NbVMo4 (P21/m), +2.4% biaxial strain in the (001) plane, other dimensions held
functional: hybrid DFT (HSE06)
electronic density of states near the Fermi level (within about 0.4 eV): 0.470 states/eV per atom
E_strain: 30.32 meV per atom
average in-plane stress (tensile positive): 12.46 GPa

MgGeZnSe3 (#156), P = 1.5 GPa
functional: hybrid DFT (HSE06)
theoretical E_g^dir: 1.565 eV

MgAg2F8 (#97)
functional: hybrid DFT (HSE06)
lattice parameter along the a axis: 5.401 angstrom
lattice parameter c: 9.926 angstrom
ρ_calc: 4.497 g cm⁻³
mean nearest-neighbor separation: 1.941 angstrom

Hf4Co2NiPt (#6), P = 10 GPa
functional: DFT (r2SCAN)
mean atomic volume: 15.6 Å³/atom

BaLuTe2H (#123)
functional: hybrid DFT (HSE06)
theoretical E_g^dir: 1.541 eV
G_H: 26.57 GPa
VRH-averaged elastic modulus E: 66.67 GPa
c33: 80.46 GPa
c44: 17.17 GPa
ν_VRH: 0.255

PdO2F5 (#1), -2.4% uniaxial deformation along [001]
functional: PBEsol+DMFT
largest persistent d-electron local moment in the paramagnet: 0.033 μB
largest instantaneous d-shell moment m_inst: 1.023 μB
quasiparticle mass renormalization: 1.006

Mg4Hf4Cu3AgIn4 (P-43m)
functional: PET-MAD-S 1.6 (machine-learned potential)
longitudinal sound speed in the polycrystalline material: 3.897 km/s
shear sound speed (polycrystalline): 1.939 km/s
θ_D^el: 243.1 K

TaWS4 (#187)
functional: rev-vdW-DF2
electronic density of states near the Fermi level (within about 0.2 eV): 0.410 states/eV per atom
G_H: 37.34 GPa
VRH-averaged elastic modulus E: 93.52 GPa
c11: 225.9 GPa
c12: 64.61 GPa
c13: 10.66 GPa

SrLa2Zn3Ag3 (#189)
functional: PET-OMat-S (machine-learned potential)
remark: without LO-TO splitting
highest Γ-point phonon frequency: 155 cm-1

CoRh3As4S4 (#146)
functional: PET-OMat-S (machine-learned potential)
ΔE_f: -0.56 eV per atom

Pb4HgSeTe4 (#139)
functional: DFT (PBEsol)
lowest optical phonon frequency at Γ (imaginary shown as negative): -54.86 cm-1
R at 589 nm: 65.87 %
k (589 nm): 4.734
index of refraction at 193 nm: 1.406
k (193 nm): 1.597

In4AlP2Sb3 (#44)
functional: DFT (r2SCAN)
longitudinal sound speed in the polycrystalline material: 4.257 km/s
shear sound speed (polycrystalline): 2.344 km/s
θ_D^el: 250.6 K

gadolinium copper oxide (#139), -2.4% uniaxial deformation along [100]
functional: DFT (PBEsol)
net spin moment: 2.00 Bohr magnetons per atom

Ca2ScMoO6 (#12)
functional: DFT (PBEsol)
lattice parameter along the a axis: 9.494 angstrom
unit cell dimension b: 5.563 angstrom
lattice parameter c: 5.543 angstrom
ρ_calc: 4.397 g cm⁻³
mean nearest-neighbor separation: 2.039 angstrom
angle between the a and c axes of the conventional cell: 125.1 °

Sc2GaF9 (#164)
functional: hybrid DFT (HSE06)
theoretical band gap: 9.03 eV

Ni3Cu2Co2 (#12)
functional: DFT (r2SCAN)
electronic density of states near the Fermi level (within about 0.2 eV): 0.777 states/eV per atom
spin polarisation near the Fermi level: -61.08 %
max. atomic spin moment m_s: 2.031 μB

HgZnSeTe (#5), P1-ordered, unlike-pair fraction 67%
functional: hybrid DFT (HSE06)
ρ_calc: 6.763 g cm⁻³
mean nearest-neighbor separation: 2.589 angstrom

Fe6TlSn (#123), FM
functional: DFT (PBEsol)
net spin moment: 1.64 Bohr magnetons per atom

Ti2AlC MAX phase, -2% uniaxial deformation along [0001]
functional: DFT (PBEsol)
mean atomic volume: 13.4 Å³/atom

RhSnTe (P21/c)
functional: DFT (PBEsol)
threshold energy for strong absorption (10 per micrometer): 0.862 eV
R at 589 nm: 52.85 %
index of refraction at 589 nm: 4.597
k (589 nm): 2.770
index of refraction at 193 nm: 1.223
k (193 nm): 2.268

Al3B3N4P2 (#156)
functional: LAK
remark: doubtful: the average over energy may be far from the value at the Fermi level itself, and can even change the other way
electronic density of states near the Fermi level (within about 0.4 eV): 0.089 states/eV per atom

LiMgNiPb (#216)
functional: DFT (PBEsol)
bulk elastic modulus: 69 GPa

elemental selenium (#20), +1% uniaxial deformation along [100]
functional: HSE06+D3(BJ)
theoretical E_g^dir: 2.107 eV
measured: unstrained Se (P3221): smallest direct gap = 1.95 eV (at an unstated temperature)

caesium bismuth telluride (#12)
functional: HSEsol
theoretical band gap: 0.76 eV
measured: band gap = 0.08 eV (approximate)